At the PBEsol level, HfCoNiSi2 (space group I-4m2, tetragonal) ((001) plane strained biaxially by +1.2%) shows an a-axis length of 3.735 angstrom, a length of lattice vector c of 9.557 angstrom, a ρ_calc of 8.775 g cm⁻³, an average nearest-neighbor distance of 2.370 angstrom, a minimum first-shell coordination distance d_min of Co of 2.242 angstrom and a first-shell Co bond distance (max.) of 2.242 angstrom.
At the SevenNet-0 (machine-learned potential) level, LaGa2Al2 (space group I4/mmm, tetragonal) shows a heat of formation of -0.5 eV atom⁻¹.
At the vdW-DF-C09 level, Pb2ZrTiO6 (space group Amm2, orthorhombic) (uniaxially strained by -1% along [100]) (remark: doubtful) shows a harmonic mean of the directional hole effective masses of 0.550 m₀.
According to PBEsol, GeSiO4 (space group Cmmm, orthorhombic) has an average high-frequency dielectric constant of 3.994 and a static refractive index n(0) averaged over directions of 1.999.
At the PBEsol level, NiAg (space group P4/mmm, tetragonal) shows a V/N of 13 Å3/atom.
According to HSE06, La2FeScO6 (space group P4/mmm) has a net spin moment of 0.3 μB per atom.
According to PBEsol, HfWO4 (space group P4/mmm, tetragonal) (uniaxially strained by +1.5% along [001]) has an a-axis length of 3.530 angstrom, a length of lattice vector c of 4.940 angstrom, a ρ_calc of 11.50 g cm⁻³, an average nearest-neighbor distance of 2.137 angstrom, a minimum first-shell coordination distance d_min of Hf of 2.181 angstrom and a first-shell Hf bond distance (max.) of 2.181 angstrom.
At the r2SCAN level, Hf5C3Sn2 (space group C2/m) (at 3 GPa) shows a calculated Eg of 0.0 eV.
According to PBEsol, HfZrNi6 (space group P-6m2) (-0.5% biaxial strain in the (10-10) plane) has a V/N of 12 Å3/atom.
At the GFN1-xTB (tight binding) level, Ti3MoS8 (space group P-6m2, hexagonal) (uniaxially strained by +1.6% along [11-20]) shows a V/N of 17 Å3/atom.
At the HSEsol level, W3MoSe8 (space group Pmm2) (+1.5% biaxial strain in the (010) plane, other dimensions held) shows a calculated lowest direct bandgap of 1.680 eV.
At the PBEsol level, Lu2Pt8GaSb (space group R3m, rhombohedral) shows a V/N of 18 Å3/atom.
According to LDA, Ca3ZrCAs2 (space group P-6m2) (remark: doubtful: it includes the strain energy of another functional's geometry) has a heat of formation of -0.5 eV atom⁻¹.
At the r2SCAN level, Al8P2As3Sb3 (space group P3m1, trigonal) (uniaxially strained by +2.4% along [0001]) shows an average transverse strain of -0.433 %.
At the PBEsol level, RbZn4As3 (space group P4/mmm) shows an elastic stiffness c44 of 15.37 GPa, an isotropic Poisson ratio (VRH) of 0.277, an isotropic aggregate VP of 3.431 km s⁻¹, a shear sound speed (polycrystalline) of 1.907 km s⁻¹ and an elastic-constant Debye temperature TD of 226.3 K.
According to PBE, Nb3AsP2 (space group Imm2) (+2% uniaxial strain along [100]) has an a-axis length of 3.453 angstrom, a unit-cell parameter b of 3.361 angstrom, a length of lattice vector c of 34.45 angstrom, a ρ_calc of 6.904 g cm⁻³, an average nearest-neighbor distance of 2.566 angstrom and a minimum first-shell coordination distance d_min of Nb of 2.531 angstrom.
At the GFN1-xTB (tight binding) level, W4GaS8 (space group F-43m, cubic) ((001) plane strained biaxially by +0.75%) (remark: doubtful: the average over energy may be far from the value at the Fermi level itself, and can even change the other way) shows a density of states N(E) averaged over approximately EF ± 0.4 eV of 0.360 states/eV per atom.
According to r2SCAN, a 2D form of MoReSe4 has an electron work function of 4.5 eV.
At the LDA level, InSbSeTe2 (space group P2_1/m, monoclinic) shows a heat of formation of -0.3 eV atom⁻¹.
According to r2SCAN, a 2D form of BaBi2Te4 (constrained to the PbBi2Te4 lattice) has a calculated Eg of 1.5 eV.
According to PBE, Co5B2P (space group I4/mcm, tetragonal) has an a-axis length of 5.279 angstrom and a length of lattice vector c of 10.50 angstrom. As measured, it has a = 5.42, c = 10.2 Å (powder).
At the AM05 level, InSc2N3 (space group Immm, orthorhombic) (P = 6 GPa) shows a calculated lowest direct bandgap of 1.580 eV.
According to r2SCAN, Ag5PS4Cl2 (space group Amm2) (+3% uniaxial strain along [001], other dimensions held) has a harmonic mean of the directional hole effective masses of 1.338 m₀.
At the vdW-DF-cx level, In2Al2BN5 (space group R3m) shows a harmonic mean of the directional hole effective masses of 0.477 m₀.
At the BLYP level, CrHI (space group P6_3/mmc, hexagonal) (constrained to the VHI lattice) shows a net spin moment of 1.3 μB per atom.
According to PBEsol, HgZnSTe (space group R3m, rhombohedral) has a density of states N(E) averaged over approximately EF ± 0.2 eV of 0.063 states/eV per atom.
According to MACE-MPA-0+D3(BJ) (machine-learned potential), Ba2LaTaO6 (space group R-3) has a V/N of 16 Å3/atom.
At the LDA level, NaCs3H4 (space group Pmmm, orthorhombic) shows a heat of formation of -0.3 eV atom⁻¹.
At the LDA level, CdHgS2 (space group P-4m2, tetragonal) (remark: without LO-TO splitting) shows a highest phonon wavenumber at q = 0 (without LO–TO splitting) of 289 1/cm.
At the PET-OMAD-S+D3(BJ) (machine-learned potential) level, CuBiBr2I2 (space group P2/m, monoclinic) (P = 6 GPa) shows a V/N of 25 Å3/atom.
According to PBEsol, δ-NbN has a density of states N(E) averaged over approximately EF ± 0.2 eV of 0.475 states/eV per atom, a VRH shear modulus G of 149.3 GPa, an E_VRH of 390.0 GPa, an elastic stiffness c11 of 728.6 GPa, an elastic stiffness c12 of 139.5 GPa and an elastic stiffness c44 of 91.19 GPa. Measurements on NbN (Fm-3m) find a shear modulus of 165 GPa (Voigt average of elastic constants measured by neutron scattering), a Young's modulus of 400 GPa (sound velocity), a C11 of 608 GPa (295 K, neutron scattering), a C12 of 134 GPa (295 K, neutron scattering) and a C44 of 117 GPa (295 K, neutron scattering).
At the PBEsol level, Ba2SnS4 (space group Ama2, orthorhombic) (remark: doubtful: it includes the strain energy of another functional's geometry) shows a heat of formation of -1.5 eV atom⁻¹.